First-principles data

Formula & Symmetry & System & Method & Remark & Result & measured \\
\hline
TlLi$_2$BiCl$_6$ & R$\bar{3}$ & at a pressure of 0.5 GPa & r2SCAN & - & m$_e$* 0.83 mₑ & - \\
BaCO$_3$ (barium carbonate) & Pmmn & - & LAK & doubtful & m$_e$* 1.61 mₑ & - \\
Sc$_6$AsP$_2$Sb$_3$ & C2/m & - & HSE06 & - & DOS within ~0.4 eV of E$_F$ 0.145 states/eV per atom & - \\
AgCd$_2$GaS$_4$ & I$\bar{4}$2m & - & HSE06 & - & calculated direct band gap 2.117 eV; directional harmonic mean hole mass ⟨1/m$_h$*⟩⁻¹ 0.588 mₑ & AgCd2GaS4 (Pmn21): band gap = 2.15 eV (300 K) \\
Co$_3$Cu$_3$Sn$_2$ & Pmmm & -2% uniaxial deformation along [010] & PBEsol & - & V/N 12.8 Å³/atom & - \\
Sr$_2$Ti$_2$Sb$_2$OF$_2$ & I4/mmm & - & AM05 & doubtful: it includes the strain energy of another functional's geometry & formation enthalpy -2.22 eV per atom & - \\
Te$_2$O$_2$SeS & Pm & - & HSE06+D3 & - & lowest photon energy hν with α ≥ 10 μm⁻¹ 3.209 eV; reflectance at 589 nm 24.80 %; refractive index at a wavelength of 589 nm 2.984; extinction coefficient at 589 nm 0.000; refractive index at a wavelength of 193 nm 1.553; extinction coefficient at 193 nm 1.933 & - \\
RbAuF$_4$ (rubidium tetrafluoroaurate) & P4/mmm & at a pressure of 10 GPa & LDA & - & V/N 16.4 Å³/atom & RbAuF4 (I4/mcm) at ambient pressure: volume = 18.86 Å³/atom (diffraction) \\
LaTiNO2 & I212121 & +3% biaxial strain in the (001) plane & r2SCAN & - & maximum distance from N to its first-shell neighbors 1.972 Å; strain along the (001) plane normal -1.862 % & - \\
Ba$_2$IrC$_6$ & Fm$\bar{3}$m & - & SCAN & doubtful: it includes the strain energy of another functional's geometry & formation enthalpy 1.57 eV per atom & - \\
Lu$_4$ZrAg$_5$ & P4/mmm & - & PET-OMat-S (machine-learned potential) & - & lowest zone-centre optic mode frequency (negative when imaginary) 34.58 cm⁻¹ & - \\
Ca$_4$SbS$_2$Cl & I4/mmm & - & r2SCAN & doubtful & m$_e$* 0.43 mₑ & - \\